[r2SCAN] YPdAg₂ (I4/mmm): volume = 18.9 Å³/atom
[r2SCAN+rVV10] (120) Mg₂GaSbN₄ surface (Pmn2₁): surface energy = 1.65 J/m2
[rev-vdW-DF2] HgC4F6 (P-1): volume = 14.6 Å³/atom [expt.: volume = 13.73 Å³/atom (110 K, diffraction)]
[r2SCAN] Bi₄Ta₂O₁₁ (P-1): density = 9.22 g/cm³, energy above competing phases = -2 meV/atom, cohesive energy = 5.41 eV/atom [expt.: Bi4Ta2O11 (phase not stated): density = 9.306 g/cm³ (from XRD lattice parameters)]
[r2SCAN+rVV10] Cu₇Ag₃ (P4/mmm): formation energy = 0.05 eV/atom
[linear response in r2SCAN] Nb₃GaN (Cmcm): electron-phonon coupling λ = 0.58
[r2SCAN] BaSnP (P4/nmm) (remark: without scattering by electrons; metallic, and in good metals electrons carry most of the heat; the lattice part leaves out scattering by electrons, so may be too high): lattice thermal conductivity along a at 300 K by the Boltzmann equation in r2SCAN = 0.84 W/(m K), lattice thermal conductivity along b at 300 K by the Boltzmann equation in r2SCAN = 0.84 W/(m K), lattice thermal conductivity along c at 300 K by the Boltzmann equation in r2SCAN = 1.05 W/(m K), mean lattice thermal conductivity with one isotope of each element at 300 K by the Boltzmann equation in r2SCAN = 0.92 W/(m K), lattice thermal conductivity in its best direction at 300 K by the Boltzmann equation in r2SCAN = 1.05 W/(m K)
[r2SCAN with the coupling to phonons] BaPdGe₂ (Cmcm): Sommerfeld coefficient γ in r2SCAN, with any correction for spin-orbit coupling = 9.86 mJ/(mol K²)
[PBEsol] CoIr₃ (I4/mmm): bulk modulus = 334 GPa
[r2SCAN+rVV10] Sc₂BiAs (P6₃/mmc): ratio of the second-greatest to the greatest of the three principal plasma energies = 1, share of sunlight that a flat surface absorbs = 56 %, transmittance of daylight through a film 10 nm thick = 27 %, plasmonic quality −ε1/ε2 at 1064 nm = 0.00, reflectance at 1064 nm = 48 %, contrast of the reflectance between polarisations at 1064 nm = 1 points
[r2SCAN] Zr5Si2Bi (I4/mcm): shear modulus = 71 GPa, Young's modulus = 178 GPa
[r2SCAN] Mg₃HgTe₄ (I-42m), temperature: 300: lattice thermal conductivity in its best direction at 300 K by the Boltzmann equation in r2SCAN = 2.21 W/(m K), mean lattice thermal conductivity with one isotope of each element at 300 K by the Boltzmann equation in r2SCAN = 2.18 W/(m K), share of the heat-carrying phonons' scattering that is by four-phonon collisions at 300 K by the Boltzmann equation in r2SCAN = 25.3 %, free path beyond which half of the heat is carried at 300 K by the Boltzmann equation in r2SCAN = 70.4 nm, lattice thermal conductivity along a at 300 K by the Boltzmann equation in r2SCAN = 2.21 W/(m K), lattice thermal conductivity along b at 300 K by the Boltzmann equation in r2SCAN = 2.21 W/(m K)
[r2SCAN with independent particles and HSE06's gap, where absorption reaches 1 per μm] Ba2La2Se5 (Cmce): photon energy at which absorption reaches 1 per μm = 2.24 eV
[r2SCAN, for the best-conducting or the mean polarisation] AlTi4N3 (P63/mmc), wavelength: 633, thickness: 10 (remark: above a zero of ε1 at 1.24 eV that is too damped to count): energy of the lowest plasmon for the best-conducting or the mean polarisation = 13.58 eV
[r2SCAN+U] orthorhombic TmCrO₃: volume = 10.6 Å³/atom
[r2SCAN+rVV10] ZrGeTe₃ (Pnma): volume = 31.9 Å³/atom
[an optimally tuned hybrid (PBE-based)] Zn₂SnSiP₄ (I-4): tuned share of exact exchange at short range = 22.8 %, spread of the Wannier function that it's tuned on = 3.05 Å²
[Boltzmann equation in the hybrid HSE06] CdAlBiTe (R3m): share of the lattice thermal conductivity that is tunnelling between modes at 300 K by the Boltzmann equation in HSE06 = 0.47 %, ratio of the lattice thermal conductivity in HSE06 at 300 K in the best direction to that in the worst = 1.15, lattice thermal conductivity in HSE06 at 300 K in the worst direction = 6.63 W/(m K), mean width of the phonons, as a share of their frequency, in HSE06 at 300 K = 1.0 %, mean lattice thermal conductivity at 300 K by the Boltzmann equation in HSE06 = 7.28 W/(m K)
[Boltzmann equation in r2SCAN, with Ge's mass set to 118.7] Cu₆ZnFe₂Ge₃S₁₂ (I-4), temperature: 300, mass of: Ge, mass: 118.7 (remark: without scattering by spins): mean lattice thermal conductivity at 300 K by the Boltzmann equation in r2SCAN, with one element's mass changed = 7.96 W/(m K), lattice thermal conductivity in its best direction at 300 K by the Boltzmann equation in r2SCAN, with one element's mass changed = 8.16 W/(m K), lattice thermal conductivity in its worst direction at 300 K by the Boltzmann equation in r2SCAN, with one element's mass changed = 7.57 W/(m K), ratio of the best direction's lattice thermal conductivity to the worst's at 300 K by the Boltzmann equation in r2SCAN, with one element's mass changed = 1.08, mean lattice thermal conductivity with one isotope of each element at 300 K by the Boltzmann equation in r2SCAN, with one element's mass changed = 8.05 W/(m K), lattice thermal conductivity along a at 300 K by the Boltzmann equation in r2SCAN, with one element's mass changed = 8.16 W/(m K)
[r2SCAN+rVV10] NaZn(OH)3 (P42bc): theoretical band gap = 3.84 eV
[vdW-DF3-opt2] Pb₃CdSe₄ (R-3m): formation energy = -0.54 eV/atom
[rev-vdW-DF2] ThSbSe (P4/nmm): formation energy = -1.29 eV/atom
[r2SCAN] (101) DyTcFe surface (Imma): work function = 3.02 eV
[HSE06] BeZnSn₂As₄ (I-42m): theoretical least direct gap = 0.98 eV